DFT results

Compound & Space group & Case & Functional & Volume [Å³/atom] & experimental value \\
\hline
Sn$_{2}$CO$_{6}$ & C2, monoclinic & - & PBE & 13.6 & - \\
gamma-GeTe & Pnma, orthorhombic & under biaxial strain of -1% in the (001) plane & r²SCAN+rVV10 & 26.4 & unstrained GeTe (Fm-3m): volume = 27.27 Å³/atom (diffraction) \\
HfTi$_{3}$O$_{8}$ & C222, orthorhombic & - & GFN1-xTB (tight binding) & 10.7 & - \\
C15 TiCo$_{2}$ & Fd$\bar{3}$m, cubic & - & CHGNet 0.3.0 (machine-learned potential) & 12.2 & volume = 12.55 Å³/atom (diffraction) \\
MoAlN$_{2}$ & P3m1, trigonal & - & PBEsol & 11.0 & - \\
TiZrO$_{4}$ & Cmmm, orthorhombic & - & PBEsol & 11.5 & - \\
PbMoO$_{3}$Se & Amm2, orthorhombic & - & PBEsol & 18.1 & - \\
TiSO5 & Pnma & +2% uniaxial strain along [010] & rSCAN & 13.8 & unstrained TiSO5 (Pnma): volume = 12.95 Å³/atom (298 K, diffraction) \\
MnGa$_{4}$ & Im$\bar{3}$m, cubic & - & SevenNet-0 (machine-learned potential) & 17.6 & - \\
La$_{4}$O$_{4}$SSe & P2/m, monoclinic & - & PBEsol & 19.7 & - \\
modified-fluorite RuO$_{2}$ & - & at 3 GPa & PBEsol & 9.2 & RuO2 (P42/mnm) at ambient pressure: volume = 10.45 Å³/atom (diffraction) \\
anatase (TiO$_{2}$) & - & under biaxial strain of -1% in the (110) plane & PET-OMAD-S (machine-learned potential) & 11.2 & unstrained TiO2 (I41/amd): volume = 12.01 Å³/atom (diffraction) \\
SiGe & Pmma, orthorhombic & under biaxial strain of -1.2% in the (100) plane & Tersoff (force field) & 20.9 & - \\
ZrSnS$_{3}$Se & P3m1, trigonal & - & PET-OMat-S+D3(BJ) (machine-learned potential) & 23.1 & - \\
GeSi2O6 & C2 & +3% biaxial strain in the (001) plane & PBEsol & 13.7 & - \\
Sc$_{2}$ZnSi & P4/mmm, tetragonal & at 6 GPa & LDA & 16.0 & - \\
NbWGe2 & Pmmm & at 3 GPa & revPBE & 16.6 & - \\
LaYSc$_{2}$O$_{6}$ & P$\bar{3}$m1, trigonal & under biaxial strain of -1% in the (0001) plane & r2SCAN & 14.2 & - \\
IrCoAl$_{2}$ & P4/mmm, tetragonal & - & CHGNet 0.3.0 (machine-learned potential) & 12.7 & - \\
RbFeMo$_{2}$O$_{8}$ & P$\bar{3}$m1, trigonal & [1$\bar{1}$00] axis strained uniaxially by -3% & PET-OMat-S (machine-learned potential) & 18.3 & - \\
Ge$_{2}$Sc$_{2}$Te$_{5}$ & P3m1, trigonal & - & rev-vdW-DF2 & 28.7 & - \\
Bi$_{2}$FeAlO$_{6}$ & R3, rhombohedral & - & PBEsol & 11.8 & - \\
KYF$_{2}$I$_{2}$ & R3m, rhombohedral & - & PBE+D3(BJ) & 27.2 & - \\
SnGeSi & P3m1, trigonal & - & PET-MAD-S 1.6 (machine-learned potential) & 25.7 & - \\